Relaxed structures from a DFT study of interstitial Pt in As2Se3 (C2/m)

They can include metastable forms and reference structures, such as a clean host or a free molecule. Learned potentials proposed many of the starting structures, and made any amorphous part.

A periodic cell (As40PtSe60, charge +2), relaxed in r2SCAN+rVV10:
101
Lattice="-13.6814 0 -0.0324 -6.0329 9.333 -9.487 -6.0329 -9.333 -9.487" pbc="T T T"
Se -13.842 -0.009 -18.679
As -16.21 0.035 -17.665
Se -11.805 -1.871 -16.269
Se -18.634 0.084 -16.254
Se -11.796 1.866 -16.246
Se -15.408 -1.841 -15.846
Se -22.252 0.022 -15.818
Se -15.395 1.923 -15.782
As -10.838 -3.722 -14.893
As -10.818 0.007 -14.872
As -17.637 1.914 -14.857
As -10.796 3.742 -14.851
As -17.631 -1.737 -14.834
As -14.214 -3.858 -13.881
As -20.863 -1.906 -13.674
As -20.934 1.884 -13.666
As -14.065 0.003 -13.62
As -14.085 3.764 -13.648
Se -16.415 -3.693 -12.807
Se -9.432 -1.875 -12.674
Se -16.291 0.077 -12.663
Se -9.491 1.847 -12.701
Se -9.499 5.601 -12.697
Se -9.511 -5.604 -12.634
Se -16.278 3.784 -12.641
Se -13.147 -5.615 -12.413
Se -13.041 5.734 -12.358
Se -19.925 -3.781 -12.274
Se -13.161 -1.866 -12.273
Se -19.919 -0.008 -12.275
Se -13.053 1.926 -12.287
Se -19.952 3.717 -12.241
As -8.656 -0.152 -10.956
As -8.824 3.772 -10.871
As -8.7 -7.512 -10.831
As -15.572 -5.648 -10.812
As -8.657 -3.864 -10.826
As -15.421 -1.805 -10.801
As -15.433 1.89 -10.81
As -15.513 5.713 -10.846
As -8.67 7.486 -10.772
Se -11.26 4.139 -10.173
Se -11.064 -0.201 -10.081
Se -11.037 -3.847 -9.898
Se -11.067 -7.476 -9.8
Se -17.894 -5.601 -9.837
Se -17.915 -1.84 -9.797
Se -17.815 1.908 -9.784
Se -17.795 5.583 -9.8
Se -11.073 7.534 -9.724
Se -14.667 -7.393 -9.192
Se -7.815 -5.656 -9.184
Se -14.67 -3.732 -9.234
Se -7.857 -1.92 -9.172
Se -14.641 -0.045 -9.216
Se -7.891 5.615 -9.189
Se -8.078 1.923 -9.095
Se -14.45 3.656 -9.097
Se -14.634 7.499 -9.13
As -10.293 1.398 -8.455
Pt -12.205 2.72 -8.433
As -10.197 -2.089 -8.305
As -17.022 -7.454 -8.162
As -10.164 -5.685 -8.203
As -17.023 -3.707 -8.235
As -17.068 -0.049 -8.235
As -10.233 5.694 -8.219
As -16.977 7.481 -8.196
As -16.929 3.659 -8.078
Se -12.775 -1.995 -6.893
Se -5.694 3.747 -6.879
Se -12.642 -5.623 -6.806
Se -5.791 -3.754 -6.772
Se -5.814 -0.004 -6.831
Se -12.595 5.684 -6.553
Se -9.709 0.111 -6.477
Se -9.459 -3.66 -6.359
Se -13.052 1.773 -6.393
Se -16.212 -5.59 -6.321
Se -16.262 -1.882 -6.324
Se -16.304 1.827 -6.224
Se -16.211 5.619 -6.247
Se -9.353 3.761 -6.125
As -11.729 -3.753 -5.467
As -11.902 -0.148 -5.493
As -4.825 -1.88 -5.418
As -4.896 1.837 -5.393
As -11.459 4.001 -4.997
As -14.951 3.695 -4.183
As -14.891 -3.76 -4.125
As -8.062 -1.775 -4.107
As -14.977 -0.038 -4.111
As -8.121 1.847 -4.148
Se -3.528 -0.006 -3.149
Se -10.341 1.787 -3.149
Se -10.276 -1.906 -3.041
Se -13.957 1.833 -2.756
Se -13.959 -1.879 -2.696
Se -7.054 0.015 -2.711
As -9.466 0.025 -1.259
Se -11.826 -0.009 -0.298

A periodic cell (As40PtSe60), relaxed in r2SCAN+rVV10:
101
Lattice="-13.6814 0 -0.0324 -6.0329 9.333 -9.487 -6.0329 -9.333 -9.487" pbc="T T T"
Se -13.898 0.018 -18.676
As -16.517 -0.059 -17.654
Se -18.764 -0.193 -16.486
Se -11.81 -1.82 -16.177
Se -11.83 1.854 -16.242
Se -15.575 -1.914 -15.786
Se -22.259 -0.009 -15.847
Se -15.41 1.85 -15.779
As -17.898 -1.917 -15.023
As -10.842 3.722 -14.883
As -10.805 0.016 -14.842
As -10.797 -3.761 -14.747
As -17.383 2.391 -14.607
As -20.599 2.245 -13.819
As -14.166 0.001 -13.655
As -14.055 3.743 -13.714
As -14.157 -3.74 -13.634
As -20.899 -2.003 -13.54
Pt -18.715 0.894 -13.314
Se -16.375 3.825 -12.854
Se -9.603 -5.633 -12.746
Se -9.502 -1.899 -12.677
Se -9.127 1.834 -12.707
Se -9.456 5.58 -12.659
Se -16.347 -3.746 -12.599
Se -16.393 -0.087 -12.567
Se -13.102 -5.599 -12.258
Se -19.998 -3.928 -12.269
Se -13.116 -1.851 -12.301
Se -13.134 1.865 -12.333
Se -19.803 3.98 -12.255
Se -13.126 5.556 -12.278
Se -19.865 -0.576 -11.831
As -8.633 0.034 -10.873
As -8.66 3.758 -10.862
As -15.564 -5.618 -10.814
As -8.778 -3.767 -10.803
As -8.784 -7.569 -10.72
As -15.524 -1.967 -10.73
As -15.615 1.799 -10.733
As -15.601 5.647 -10.656
As -8.704 7.5 -10.713
Se -11.074 0.036 -9.859
Se -10.981 3.704 -9.936
Se -11.154 -7.492 -9.779
Se -17.89 -5.607 -9.835
Se -11.099 -3.758 -9.814
Se -17.852 -1.943 -9.773
Se -17.941 1.844 -9.806
Se -17.94 5.596 -9.776
Se -11.07 7.43 -9.833
Se -14.687 -7.506 -9.162
Se -7.91 -5.633 -9.151
Se -7.88 -1.948 -9.167
Se -14.714 0.054 -9.163
Se -7.813 1.824 -9.189
Se -14.706 7.398 -9.169
Se -14.66 -3.778 -9.108
Se -14.748 3.731 -9.126
Se -7.831 5.634 -9.095
As -10.17 1.838 -8.298
As -17.026 -7.472 -8.201
As -10.206 -5.557 -8.18
As -17.013 -3.776 -8.156
As -10.191 -1.798 -8.238
As -10.145 5.558 -8.164
As -17.086 -0.041 -8.15
As -17.097 3.724 -8.148
As -17.085 7.504 -8.119
Se -12.704 5.459 -6.853
Se -5.81 -3.765 -6.77
Se -12.692 -1.766 -6.767
Se -5.825 -0.05 -6.753
Se -12.675 1.879 -6.808
Se -5.824 3.724 -6.664
Se -12.641 -5.457 -6.586
Se -16.27 -5.61 -6.374
Se -9.403 -3.659 -6.363
Se -9.419 0.013 -6.367
Se -16.281 -1.87 -6.326
Se -16.298 1.839 -6.327
Se -9.417 3.722 -6.304
Se -16.269 5.59 -6.326
As -11.605 -3.506 -5.352
As -4.846 -1.893 -5.378
As -11.663 0.06 -5.43
As -11.689 3.707 -5.437
As -4.827 1.857 -5.32
As -14.993 3.636 -4.183
As -14.854 -3.59 -4.111
As -8.092 -1.87 -4.122
As -14.934 0.017 -4.114
As -8.052 1.854 -4.102
Se -10.322 -1.834 -3.199
Se -3.498 -0.042 -3.155
Se -10.291 1.864 -3.142
Se -13.963 1.855 -2.759
Se -13.883 -1.777 -2.735
Se -7.063 -0.023 -2.74
As -9.552 0.023 -1.314
Se -11.878 0 -0.339

A periodic cell (As40PtSe60, charge +1, net moment 1 μB), relaxed in r2SCAN+rVV10:
101
Lattice="-13.6814 0 -0.0324 -6.0329 9.333 -9.487 -6.0329 -9.333 -9.487" pbc="T T T"
Se -14.033 0.009 -18.564
As -16.386 -0.038 -17.584
Se -11.841 -1.826 -16.191
Se -11.844 1.871 -16.244
Se -18.869 -0.236 -16.036
Se -15.534 -1.917 -15.812
Se -22.293 -0.018 -15.809
Se -15.385 1.89 -15.803
As -17.812 -2.078 -14.917
As -10.863 3.733 -14.885
As -10.865 -3.757 -14.794
As -10.847 0.021 -14.834
As -17.365 2.46 -14.644
As -20.695 2.272 -13.875
As -14.04 3.75 -13.679
As -14.128 -3.756 -13.596
As -20.969 -2.051 -13.585
As -14.137 -0.002 -13.633
Pt -18.76 0.839 -13.587
Se -16.384 3.842 -12.841
Se -9.6 -5.652 -12.698
Se -9.542 -1.908 -12.663
Se -9.187 1.843 -12.721
Se -16.333 -3.778 -12.588
Se -16.386 -0.061 -12.619
Se -9.477 5.604 -12.635
Se -20.019 -3.932 -12.259
Se -13.121 -1.853 -12.261
Se -13.129 1.877 -12.306
Se -19.83 3.951 -12.277
Se -13.12 5.559 -12.256
Se -13.091 -5.605 -12.229
Se -19.865 -0.57 -11.98
As -8.65 0.023 -10.896
As -15.548 -5.618 -10.783
As -8.774 -3.76 -10.812
As -15.559 -1.947 -10.76
As -8.661 3.738 -10.837
As -8.848 -7.517 -10.748
As -15.633 1.802 -10.735
As -8.794 7.457 -10.732
As -15.591 5.66 -10.634
Se -11.041 0.041 -9.886
Se -10.993 3.701 -9.917
Se -11.154 -7.456 -9.781
Se -17.888 -5.619 -9.83
Se -11.101 -3.728 -9.819
Se -17.892 -1.937 -9.797
Se -17.961 1.838 -9.838
Se -17.936 5.614 -9.784
Se -11.12 7.428 -9.78
Se -7.922 -5.618 -9.171
Se -7.861 -1.928 -9.187
Se -14.743 0.051 -9.176
Se -7.812 1.831 -9.201
Se -14.679 -7.512 -9.132
Se -14.682 -3.747 -9.112
Se -14.763 3.722 -9.116
Se -7.857 5.618 -9.124
Se -14.708 7.418 -9.127
As -10.158 1.838 -8.283
As -17.029 -7.467 -8.191
As -10.224 -5.534 -8.222
As -17.039 -3.748 -8.176
As -10.164 -1.805 -8.234
As -17.112 -0.038 -8.163
As -17.118 3.722 -8.156
As -10.174 5.54 -8.181
As -17.089 7.514 -8.106
Se -12.706 5.436 -6.85
Se -5.831 -3.764 -6.771
Se -12.686 -1.742 -6.796
Se -5.852 -0.049 -6.757
Se -12.673 1.858 -6.832
Se -5.862 3.718 -6.693
Se -12.649 -5.405 -6.614
Se -16.276 -5.562 -6.36
Se -9.404 -3.639 -6.364
Se -16.302 -1.859 -6.341
Se -9.413 0.02 -6.348
Se -16.324 1.835 -6.34
Se -9.424 3.709 -6.297
Se -16.311 5.56 -6.324
As -11.616 -3.472 -5.377
As -4.862 -1.886 -5.38
As -11.666 0.062 -5.433
As -11.696 3.667 -5.444
As -4.856 1.848 -5.341
As -14.874 -3.568 -4.087
As -8.104 -1.869 -4.103
As -14.956 0.011 -4.083
As -8.058 1.853 -4.086
As -14.989 3.607 -4.144
Se -10.325 -1.834 -3.159
Se -3.535 -0.031 -3.154
Se -10.29 1.861 -3.117
Se -13.93 -1.772 -2.671
Se -7.077 -0.024 -2.715
Se -13.974 1.829 -2.717
As -9.545 0.032 -1.308
Se -11.883 0.014 -0.308

A periodic cell (As40PtSe60, charge +3, net moment 1 μB), relaxed in r2SCAN+rVV10:
101
Lattice="-13.6814 0 -0.0324 -6.0329 9.333 -9.487 -6.0329 -9.333 -9.487" pbc="T T T"
Se -13.918 0 -18.627
As -16.275 0.027 -17.615
Se -11.849 -1.881 -16.216
Se -18.718 0.007 -16.193
Se -11.921 1.853 -16.187
Se -15.454 -1.856 -15.793
Se -22.328 0.024 -15.827
Se -15.564 1.857 -15.671
As -10.85 -3.755 -14.823
As -17.669 -1.897 -14.813
As -10.889 -0.008 -14.843
As -17.79 1.836 -14.791
As -10.967 3.732 -14.798
As -14.106 -3.727 -13.63
As -20.954 -1.858 -13.631
As -14.082 0.019 -13.595
As -21.012 1.848 -13.631
As -14.106 3.75 -13.596
Se -9.502 -5.593 -12.661
Se -16.346 -3.728 -12.717
Se -9.507 5.584 -12.699
Se -9.506 -1.874 -12.645
Se -16.322 -0.06 -12.585
Se -9.536 1.854 -12.616
Se -16.339 3.732 -12.642
Se -19.95 -3.724 -12.266
Se -19.968 0.001 -12.26
Se -13.096 -5.573 -12.221
Se -13.106 -1.853 -12.248
Se -13.113 1.855 -12.195
Se -19.904 3.674 -12.234
Se -13.113 5.595 -12.204
As -8.691 -3.703 -10.851
As -15.576 -1.778 -10.851
As -8.727 -7.485 -10.812
As -15.568 -5.693 -10.829
As -8.725 0.027 -10.796
As -15.5 1.927 -10.764
As -15.549 5.595 -10.783
As -8.756 3.712 -10.707
As -8.76 7.486 -10.702
Se -17.94 -5.615 -9.923
Se -17.935 -1.849 -9.929
Se -11.061 -7.407 -9.784
Se -11.03 -3.7 -9.787
Se -11.047 -0.032 -9.755
Se -17.908 1.879 -9.818
Se -11.064 3.714 -9.77
Se -17.911 5.573 -9.786
Se -11.074 7.488 -9.776
Se -7.841 -5.604 -9.167
Se -7.822 -1.856 -9.177
Se -14.698 0.015 -9.187
Se -7.853 1.875 -9.152
Se -14.671 3.742 -9.153
Se -14.737 -7.467 -9.133
Se -7.879 5.599 -9.106
Se -14.686 7.449 -9.136
Se -14.751 -3.739 -8.904
As -17.214 -3.749 -8.396
As -10.123 -5.553 -8.256
As -17.061 0.069 -8.273
As -17.096 -7.548 -8.237
As -10.11 -1.86 -8.189
As -17.058 7.432 -8.169
As -10.201 1.859 -8.124
As -17.04 3.75 -8.15
As -10.198 5.601 -8.119
Se -12.671 -5.394 -6.681
Se -5.905 -3.733 -6.65
Se -12.614 -1.914 -6.657
Se -5.787 -0.07 -6.668
Se -12.635 1.869 -6.734
Se -5.784 3.701 -6.719
Se -12.659 5.601 -6.69
Se -16.361 -5.7 -6.333
Pt -14.636 -3.771 -6.329
Se -16.214 -1.826 -6.329
Se -16.241 1.811 -6.33
Se -9.41 3.747 -6.301
Se -16.263 5.596 -6.319
Se -9.282 -3.717 -6.236
Se -9.405 0.044 -6.226
As -4.808 -1.968 -5.286
As -11.65 0.059 -5.329
As -4.793 1.817 -5.335
As -11.641 3.757 -5.342
As -11.451 -3.683 -5.237
As -8.045 -1.857 -4.108
As -14.935 0.011 -4.141
As -8.011 1.867 -4.087
As -14.917 3.731 -4.143
As -14.855 -3.75 -3.91
Se -10.275 -1.837 -3.157
Se -3.475 0.002 -3.147
Se -10.257 1.933 -3.09
Se -13.856 -1.849 -2.752
Se -13.931 1.87 -2.755
Se -7.044 0.023 -2.701
As -9.473 -0.058 -1.261
Se -11.873 -0.055 -0.366

A periodic cell (As40PtSe60, charge -2), relaxed in r2SCAN+rVV10:
101
Lattice="-13.6814 0 -0.0324 -6.0329 9.333 -9.487 -6.0329 -9.333 -9.487" pbc="T T T"
Se -13.861 0.071 -18.748
As -16.194 -0.065 -17.598
Se -14.962 -1.864 -16.269
Se -11.622 -1.853 -16.302
Se -18.557 -0.146 -16.195
Se -11.786 1.848 -16.181
Se -22.168 -0.007 -15.758
Se -15.395 1.784 -15.784
As -10.795 -3.741 -14.819
As -10.699 0.031 -14.773
As -17.584 1.802 -14.783
As -10.825 3.712 -14.825
As -18.206 -2.078 -14.687
Pt -15.887 -2.802 -14.245
As -13.568 -3.527 -13.801
As -20.984 -1.864 -13.669
As -20.953 1.838 -13.664
As -14.152 3.698 -13.685
As -14.134 -0.063 -13.525
Se -9.538 1.851 -12.77
Se -16.382 3.695 -12.753
Se -9.613 -5.597 -12.733
Se -9.597 -1.874 -12.661
Se -9.484 5.6 -12.683
Se -16.372 -0.024 -12.565
Se -13.221 -5.46 -12.293
Se -19.99 0.001 -12.268
Se -13.123 1.833 -12.274
Se -19.945 3.724 -12.268
Se -13.14 5.57 -12.33
Se -20.158 -3.752 -12.186
Se -16.815 -3.741 -12.222
Se -13.05 -1.82 -12.106
As -15.586 -5.541 -10.89
As -8.765 -3.722 -10.87
As -8.712 7.524 -10.882
As -8.78 -7.442 -10.776
As -15.654 -1.979 -10.75
As -8.799 -0.054 -10.801
As -15.58 1.787 -10.797
As -8.73 3.725 -10.834
As -15.461 5.627 -10.811
Se -11.117 -7.367 -9.851
Se -11.051 3.676 -9.865
Se -11.027 7.487 -9.89
Se -11.108 -0.061 -9.791
Se -17.888 1.886 -9.809
Se -17.852 5.621 -9.759
Se -17.919 -5.675 -9.742
Se -11.2 -3.734 -9.675
Se -17.928 -1.805 -9.703
Se -7.818 5.533 -9.299
Se -14.548 7.462 -9.326
Se -14.631 -7.572 -9.151
Se -7.893 -5.58 -9.218
Se -7.896 -1.894 -9.242
Se -7.86 1.841 -9.193
Se -14.638 3.788 -9.211
Se -14.72 -3.759 -9.112
Se -14.694 0.052 -9.136
As -10.093 5.707 -8.252
As -16.968 -7.497 -8.227
As -10.276 -5.606 -8.222
As -10.286 -1.9 -8.19
As -17.016 0.003 -8.17
As -10.167 1.94 -8.204
As -16.948 3.783 -8.201
As -17.035 -3.797 -8.121
As -16.98 7.449 -8.131
Se -12.695 5.549 -6.895
Se -5.826 -3.741 -6.707
Se -12.609 -1.842 -6.671
Se -5.8 0.004 -6.734
Se -12.626 1.896 -6.729
Se -5.754 3.727 -6.733
Se -12.61 -5.669 -6.647
Se -9.374 3.752 -6.437
Se -16.229 -5.582 -6.325
Se -9.373 -3.744 -6.288
Se -16.263 -1.873 -6.319
Se -16.149 5.602 -6.343
Se -9.364 0.033 -6.249
Se -16.209 1.877 -6.231
As -11.613 3.789 -5.477
As -4.831 -1.863 -5.356
As -11.563 -3.768 -5.28
As -11.595 0.03 -5.318
As -4.793 1.89 -5.335
As -14.883 -3.742 -4.159
As -8.152 -1.837 -4.235
As -14.924 0.016 -4.178
As -8.163 1.926 -4.219
As -15.048 3.695 -4.229
Se -10.342 -1.862 -3.228
Se -3.486 -0.024 -3.189
Se -10.352 1.944 -3.218
Se -7.106 0.063 -2.868
Se -13.889 -1.864 -2.809
Se -13.961 1.879 -2.822
As -9.44 0.001 -1.293
Se -11.823 -0.025 -0.298

A periodic cell (As40PtSe60, charge -1, net moment 1 μB), relaxed in r2SCAN+rVV10:
101
Lattice="-13.6814 0 -0.0324 -6.0329 9.333 -9.487 -6.0329 -9.333 -9.487" pbc="T T T"
Se -13.874 0.019 -18.682
As -16.183 0.01 -17.677
Se -11.967 2.145 -16.278
Se -18.633 -0.017 -16.168
Se -15.342 -1.896 -15.904
Se -22.643 -0.028 -15.816
Se -15.415 1.859 -15.812
Pt -13.064 -0.874 -15.218
As -10.93 -3.785 -15.01
As -17.632 1.877 -14.862
As -10.904 3.897 -14.895
As -17.555 -1.807 -14.799
As -11.157 0.443 -14.708
As -20.979 -1.84 -13.624
As -20.894 1.874 -13.585
As -14.035 3.836 -13.611
As -13.96 -3.808 -13.454
As -13.902 -0.089 -13.133
Se -9.511 -5.566 -12.684
Se -16.267 -3.771 -12.68
Se -9.529 -1.83 -12.654
Se -16.271 -0.028 -12.742
Se -16.286 3.765 -12.685
Se -9.478 5.612 -12.692
Se -9.434 1.888 -12.645
Se -19.948 -3.683 -12.303
Se -13.056 5.714 -12.279
Se -13.065 -5.733 -12.171
Se -19.916 -0.009 -12.246
Se -12.983 2.168 -12.182
Se -19.915 3.753 -12.228
Se -13.046 -2.149 -11.89
As -8.721 -7.439 -10.808
As -15.631 -5.664 -10.798
As -8.743 -3.705 -10.822
As -15.546 -1.93 -10.763
As -8.736 0.004 -10.817
As -15.52 1.936 -10.845
As -8.718 3.719 -10.831
As -15.546 5.671 -10.813
As -8.74 7.458 -10.83
Se -17.939 -5.568 -9.881
Se -11.063 0.017 -9.859
Se -17.851 1.867 -9.882
Se -11.068 3.743 -9.861
Se -17.871 5.56 -9.916
Se -11.062 7.492 -9.853
Se -11.048 -7.457 -9.8
Se -11.047 -3.757 -9.811
Se -17.918 -1.848 -9.816
Se -7.846 -5.586 -9.192
Se -7.874 -1.855 -9.166
Se -14.666 -0.014 -9.19
Se -7.853 1.886 -9.162
Se -14.682 3.742 -9.18
Se -7.893 5.574 -9.245
Se -14.665 7.501 -9.189
Se -14.774 -7.497 -9.085
Se -14.741 -3.745 -9.144
As -10.228 5.566 -8.272
As -17.116 -7.465 -8.15
As -10.158 -5.619 -8.154
As -17.068 -3.714 -8.213
As -10.208 -1.862 -8.212
As -16.99 0.006 -8.243
As -10.176 1.885 -8.182
As -17.01 3.742 -8.247
As -17.118 7.503 -8.171
Se -5.894 6.983 -7.258
Se -12.638 -5.598 -6.763
Se -12.683 -1.857 -6.788
Se -12.662 1.901 -6.774
Se -5.807 3.6 -6.761
Se -5.854 -3.606 -6.747
Se -5.806 0.021 -6.746
Se -12.61 5.657 -6.699
Se -16.301 -5.592 -6.358
Se -9.407 3.751 -6.364
Se -16.284 5.599 -6.358
Se -9.429 -3.692 -6.331
Se -16.25 -1.863 -6.349
Se -9.449 0.021 -6.35
Se -16.213 1.87 -6.335
As -11.67 -3.714 -5.425
As -4.804 -1.8 -5.37
As -11.691 0.023 -5.437
As -4.772 1.831 -5.366
As -11.627 3.757 -5.398
As -14.915 0.021 -4.162
As -14.939 3.762 -4.172
As -14.883 -3.723 -4.143
As -8.056 -1.8 -4.113
As -8.07 1.841 -4.101
Se -10.301 -1.851 -3.17
Se -3.46 0.014 -3.196
Se -10.321 1.869 -3.194
Se -13.906 -1.864 -2.786
Se -13.925 1.893 -2.797
Se -7.06 0.019 -2.731
As -9.547 -0.03 -1.248
Se -11.914 -0.018 -0.35

A periodic cell (As20PtSe30, charge +4), relaxed in r2SCAN+rVV10 with forces of up to 0.19 eV/Å left:
51
Lattice="-0.8078 0 9.4708 6.8407 -9.333 0.0162 6.8407 9.333 0.0162" pbc="T T T"
Se 5.06 -5.644 0.335
Se 5.051 -1.823 0.334
Se 11.825 -0.001 0.29
Se 4.98 1.866 0.274
Se 4.96 5.601 0.538
As 9.345 -3.725 1.083
As 2.597 1.774 1.234
As 2.763 -1.924 1.276
As 9.451 0.098 1.254
As 9.613 3.789 1.294
Se 7.056 -7.424 2.782
Se 7.037 -3.729 2.82
Se 7.045 -0.039 2.772
Se 7.102 3.906 2.769
Se 7.092 7.292 2.791
Se 10.344 -1.833 3.084
Se 3.503 3.689 3.074
Pt 5.124 5.594 3.127
Se 3.623 -3.733 3.181
Se 3.364 0.054 3.284
Se 10.193 1.812 3.308
As 1.129 0.112 4.133
As 7.942 1.769 4.135
As 8.116 -5.481 4.169
As 8.108 -1.975 4.16
As 8.29 5.6 4.195
As 4.841 -5.595 5.369
As 4.84 -1.871 5.371
As 11.66 0.036 5.368
As 4.823 1.83 5.359
As 4.876 5.596 5.568
Se 9.379 -3.73 6.106
Se 2.618 -1.883 6.317
Se 2.585 1.914 6.338
Se 9.462 3.742 6.333
Se 9.429 -0.045 6.359
Se 5.82 -3.733 6.73
Se 5.859 3.705 6.725
Se 5.858 7.487 6.72
Se 5.772 -7.487 6.769
Se 5.771 0.017 6.776
As 3.409 -3.735 8.085
As 10.15 -1.721 8.182
As 3.4 -0.048 8.157
As 10.246 1.914 8.172
As 3.306 3.591 8.178
Se 7.809 -5.651 9.062
Se 7.812 -1.814 9.06
Se 0.994 -0.07 9.173
Se 7.84 1.934 9.194
Se 7.915 5.593 9.201

A periodic cell (As40PtSe60, charge +4), relaxed in r2SCAN+rVV10:
101
Lattice="-13.6814 0 -0.0324 -6.0329 9.333 -9.487 -6.0329 -9.333 -9.487" pbc="T T T"
Se -13.898 0.029 -18.63
As -16.27 0.056 -17.627
Se -11.826 -1.824 -16.279
Se -18.7 0.036 -16.241
Se -11.833 1.96 -16.206
Se -22.299 0.062 -15.869
Se -15.453 -1.846 -15.828
Se -15.539 1.872 -15.713
As -10.875 -3.709 -14.899
As -17.671 -1.871 -14.862
As -10.847 0.064 -14.885
As -17.763 1.844 -14.822
As -10.831 3.832 -14.806
As -14.106 -3.716 -13.673
As -20.926 -1.841 -13.64
As -14.055 0.037 -13.624
As -20.973 1.864 -13.635
As -14.071 3.764 -13.619
Se -9.482 -5.567 -12.663
Se -16.332 -3.705 -12.749
Se -9.481 -1.855 -12.679
Se -16.302 3.747 -12.676
Se -9.482 5.628 -12.726
Se -16.298 -0.033 -12.631
Se -9.499 1.885 -12.644
Se -13.102 -5.589 -12.282
Se -19.941 -3.715 -12.266
Se -13.105 -1.848 -12.273
Se -19.954 0.013 -12.25
Se -19.864 3.725 -12.26
Se -13.088 1.878 -12.214
Se -13.111 5.634 -12.223
As -15.551 -5.682 -10.879
As -8.685 -3.719 -10.901
As -15.566 -1.741 -10.887
As -8.724 -7.47 -10.81
As -8.721 0.046 -10.831
As -15.489 1.961 -10.798
As -15.544 5.627 -10.822
As -8.738 3.733 -10.696
As -8.739 7.514 -10.684
Se -17.931 -5.595 -9.977
Se -17.934 -1.836 -9.977
Se -11.045 -3.716 -9.858
Se -17.911 1.913 -9.881
Se -11.065 -7.412 -9.816
Se -11.068 -0.01 -9.834
Se -11.06 3.742 -9.815
Se -17.915 5.62 -9.822
Se -11.058 7.509 -9.799
Se -14.701 -7.463 -9.22
Se -7.845 -5.578 -9.178
Se -7.851 -1.826 -9.179
Se -14.708 0.043 -9.206
Se -7.875 1.888 -9.157
Se -14.675 3.778 -9.187
Se -14.668 7.488 -9.193
Se -7.866 5.626 -9.106
Se -14.754 -3.71 -8.937
As -17.215 -3.704 -8.471
As -17.083 -7.531 -8.331
As -10.144 -5.536 -8.29
As -10.139 -1.872 -8.306
As -17.068 0.125 -8.32
As -10.25 1.868 -8.165
As -17.052 3.795 -8.198
As -17.048 7.462 -8.198
As -10.204 5.627 -8.138
Se -12.68 1.9 -6.76
Se -5.804 3.734 -6.792
Se -12.659 5.635 -6.752
Se -12.672 -5.408 -6.715
Se -5.874 -3.705 -6.653
Se -12.694 -2.02 -6.692
Se -5.822 -0.035 -6.697
Se -16.216 -5.659 -6.365
Se -16.235 -1.772 -6.372
Se -16.267 1.842 -6.385
Se -16.281 5.62 -6.38
Pt -14.64 -3.707 -6.339
Se -9.292 -3.706 -6.302
Se -9.431 3.747 -6.342
Se -9.532 0.047 -6.222
As -4.818 1.861 -5.398
As -11.649 3.8 -5.382
As -11.433 -3.705 -5.271
As -4.819 -1.905 -5.312
As -11.742 0.1 -5.333
As -8.063 -1.853 -4.135
As -14.945 0.042 -4.142
As -8.045 1.87 -4.139
As -14.894 3.74 -4.146
As -14.841 -3.711 -3.902
Se -10.298 -1.831 -3.195
Se -3.467 0.037 -3.147
Se -10.28 1.961 -3.138
Se -13.83 -1.811 -2.775
Se -13.922 1.9 -2.757
Se -7.081 0.031 -2.724
As -9.462 -0.043 -1.314
Se -11.896 0.004 -0.377

A periodic cell (As20PtSe30, charge +4), relaxed in r2SCAN+rVV10 with forces of up to 0.12 eV/Å left:
51
Lattice="-0.8078 0 9.4708 6.8407 -9.333 0.0162 6.8407 9.333 0.0162" pbc="T T T"
Se 5.018 -5.689 0.092
Se 5.109 -2.063 0.202
Se 11.761 -0.036 0.172
Se 4.956 5.674 0.426
Se 5.026 1.662 0.671
As 9.374 -3.452 1.168
As 2.779 -1.99 1.323
As 9.394 0.131 1.338
As 9.516 3.699 1.345
As 2.706 1.77 1.396
Se 6.792 -7.45 2.499
Se 6.866 -3.668 2.563
Se 7.19 7.486 2.719
Se 7.019 -0.007 2.789
Se 7.222 3.788 2.839
Se 3.34 3.78 2.921
Se 10.095 -2.051 3.055
Se 10.335 1.707 3.175
Se 3.615 -3.722 3.382
As 7.766 -5.6 3.792
Se 3.123 0.528 3.77
As 7.886 -1.923 4.074
As 0.729 0.113 4.07
As 8.116 1.862 4.156
As 8.21 5.64 4.25
Pt 3.144 2.675 5.123
As 4.755 -5.508 5.198
As 4.778 -1.735 5.389
As 11.601 -0.076 5.386
As 5.55 2.043 5.492
As 5.363 5.532 5.506
Se 9.891 -4.345 6.14
Se 9.393 3.705 6.127
Se 9.323 -0.197 6.181
Se 2.576 -1.723 6.32
Se 5.67 -3.685 6.702
Se 5.504 -7.53 6.793
Se 5.813 0.13 6.913
Se 1.865 1.732 6.941
Se 5.807 7.486 6.887
Se 6.374 3.806 6.977
As 3.383 -3.716 8.052
As 10.101 -1.754 8.1
As 10.11 1.919 8.064
As 3.377 -0.03 8.334
As 3.777 3.76 8.442
Se 8.155 -5.93 8.636
Se 7.74 -1.79 9.073
Se 1.07 -0.252 9.283
Se 7.655 1.977 9.363
Se 7.831 5.619 9.393

A periodic cell (As20PtSe30, charge +4), relaxed in r2SCAN+rVV10 with forces of up to 0.15 eV/Å left:
51
Lattice="-0.8078 0 9.4708 6.8407 -9.333 0.0162 6.8407 9.333 0.0162" pbc="T T T"
Se 5.12 1.835 0.12
Se 5.074 5.606 0.234
Se 5.172 -5.487 0.254
Se 11.928 -0.106 0.349
Se 5.115 -1.783 0.455
As 9.608 3.611 1.237
As 9.526 -3.682 1.348
As 9.621 -0.051 1.33
As 2.528 1.973 1.307
As 2.719 -1.813 1.429
Se 7.073 3.624 2.413
Se 7.168 -7.309 2.496
Se 7.091 0.019 2.57
Se 7.128 -3.647 2.664
Se 7.086 7.38 2.733
Se 10.286 1.836 3
Se 10.27 -1.766 3.171
Se 3.468 3.78 3.324
Se 3.343 -3.788 3.522
Se 3.543 -0.157 3.519
As 8.003 1.881 3.902
As 7.994 -5.586 3.993
As 7.802 5.416 3.983
As 7.991 -1.819 4.061
As 1.238 -0.34 4.36
As 5.048 -1.522 5.018
As 4.834 1.983 5.349
As 4.774 5.547 5.34
As 5.303 -6.021 5.427
As 11.845 -0.106 5.527
Pt 3.665 -3.315 6.06
Se 9.769 3.578 6.16
Se 9.411 -3.668 6.288
Se 1.69 -1.86 6.261
Se 9.551 0.08 6.32
Se 2.583 1.871 6.298
Se 6.026 -4.103 6.631
Se 5.749 0.074 6.698
Se 5.803 3.768 6.729
Se 6.06 -7.76 6.956
Se 5.699 7.347 6.967
As 3.324 0.181 8.102
As 10.165 -1.954 8.162
As 10.336 1.774 8.155
As 3.449 3.733 8.179
As 3.5 -3.556 8.529
Se 7.99 1.958 9.073
Se 8.01 5.785 9.129
Se 7.893 -5.607 9.214
Se 7.837 -1.972 9.152
Se 1.016 0.045 9.33
